First-principles data

| compound | symmetry | case | observed | functional | remark | result |
|---|---|---|---|---|---|---|
| PtLi5 | C2/m | on the lattice of PtAu5 | - | DFT (PBEsol) | - | near-Fermi-level density of states (DOS, window half-width ≈ 0.2 eV) 0.405 states/eV per atom |
| NbMoN2 | P-6m2 | - | - | r2SCAN meta-GGA | - | near-Fermi-level density of states (DOS, window half-width ≈ 0.2 eV) 0.454 states/eV per atom; average band velocity magnitude at EF 4.808 10⁵ m/s; isotropic shear modulus μ (Hill approximation) 195.8 GPa; isotropic Young's modulus in the Voigt–Reuss–Hill (VRH) scheme 494.6 GPa; elastic modulus C11 603.3 GPa; elastic modulus C12 177.3 GPa |
| D019 GaFe₃ | - | -1% uniaxial strain along [0001] | unstrained GaFe3 (Fm-3m): ordered moment = 1.7 μB (for Fe) | TASK | - | near-Fermi-level density of states (DOS, window half-width ≈ 0.2 eV) 0.604 states/eV per atom; spin polarisation in the vicinity of the Fermi level -43.43 %; largest single-site spin moment (m_max) 2.604 μB |
| orthorhombic VB₄ | Immm, #71 | on the lattice of NbB4 | - | WC | - | near-Fermi-level density of states (DOS, window half-width ≈ 0.2 eV) 0.384 states/eV per atom |
| As4Te3 | R-3m | - | - | HSE06 hybrid DFT | - | near-Fermi-level density of states (DOS, window half-width ≈ 0.2 eV) 0.072 states/eV per atom |
| tetragonal NiPt₂Fe₂Mn | P4/mmm, #123 | - | - | AM05 | not the ground state | near-Fermi-level density of states (DOS, window half-width ≈ 0.2 eV) 0.915 states/eV per atom; spin polarisation in the vicinity of the Fermi level -38.67 %; largest single-site spin moment (m_max) 3.477 μB |
| monoclinic Pt₂PdAsTe | P2₁/m, #11 | - | - | SCAN | - | near-Fermi-level density of states (DOS, window half-width ≈ 0.2 eV) 0.458 states/eV per atom |
| tetragonal ZnPd₃Sr₂Ge₄ | P4̄m2, #115 | +1% uniaxial strain along [001] | - | r2SCAN meta-GGA | - | near-Fermi-level density of states (DOS, window half-width ≈ 0.2 eV) 0.430 states/eV per atom; energy relative to the unstrained structure 0.526 meV per atom; applied uniaxial stress (σ > 0 for tension) 0.669 GPa |
| tetragonal Ni₃Ba₂Sb₂O₂ | I4/mmm, #139 | - | - | WC | - | near-Fermi-level density of states (DOS, window half-width ≈ 0.2 eV) 0.645 states/eV per atom; spin polarisation in the vicinity of the Fermi level -17.54 % |
| orthorhombic Hf₃PO | Cmcm, #63 | - | - | r2SCAN meta-GGA | - | near-Fermi-level density of states (DOS, window half-width ≈ 0.2 eV) 0.497 states/eV per atom; isotropic shear modulus μ (Hill approximation) 90.18 GPa; isotropic Young's modulus in the Voigt–Reuss–Hill (VRH) scheme 232.0 GPa; Voigt-Reuss-Hill Poisson ratio ν_VRH 0.286; aggregate compressional wave velocity VP 4.891 km/s; polycrystalline transverse sound velocity 2.676 km/s |
| cubic Al₂NiRh | Fm3̄m, #225 | - | - | DFT (PBEsol) | - | near-Fermi-level density of states (DOS, window half-width ≈ 0.2 eV) 0.604 states/eV per atom; average band velocity magnitude at EF 4.955 10⁵ m/s |
| trigonal Pb₄Ni₃Pt₂ | P3m1, #156 | at 9 GPa | - | r2SCAN meta-GGA | - | near-Fermi-level density of states (DOS, window half-width ≈ 0.2 eV) 0.454 states/eV per atom |
| La4Co2ZnCd2 | Pm | - | - | r2SCAN meta-GGA | - | near-Fermi-level density of states (DOS, window half-width ≈ 0.2 eV) 0.750 states/eV per atom |
| CuPtNi2Al2 | Amm2 | +1.6% uniaxial strain along [001], other dimensions held | - | SCAN+rVV10 | - | near-Fermi-level density of states (DOS, window half-width ≈ 0.2 eV) 0.413 states/eV per atom |
| tetragonal Ru₃WCu₂Ti₂ | P4mm, #99 | - | - | HSE06 hybrid DFT | - | near-Fermi-level density of states (DOS, window half-width ≈ 0.2 eV) 0.344 states/eV per atom; isotropic shear modulus μ (Hill approximation) 108.4 GPa; isotropic Young's modulus in the Voigt–Reuss–Hill (VRH) scheme 278.4 GPa; elastic modulus C11 323.7 GPa; elastic modulus C12 167.8 GPa; elastic modulus C13 149.3 GPa |
| trigonal Cu₂AgRu₃ | P3m1, #156 | - | - | mBEEF | - | near-Fermi-level density of states (DOS, window half-width ≈ 0.2 eV) 1.001 states/eV per atom |